DFT results

Ni4GeSn (space group #187), at 7.5 GPa
functional: r²SCAN+rVV10
D(E) averaged from about 0.2 eV below to about 0.2 eV above E_F: 0.564 states/eV per atom

Ti3Ir3GeSi2 (space group #189)
functional: PBE
D(E) averaged from about 0.2 eV below to about 0.2 eV above E_F: 0.675 states/eV per atom

HfW (space group P4/mmm)
functional: PBEsol
D(E) averaged from about 0.2 eV below to about 0.2 eV above E_F: 1.002 states/eV per atom
Fermi velocity averaged over the Fermi surface: 4.823 10⁵ m/s

MgO2 (magnesium peroxide) (space group #166)
functional: HSE06@PBE
calculated band-gap energy: 4.57 eV
measured: MgO2 (Pa-3): optical gap = 4.41 eV (nanostructure, UV-Vis absorption)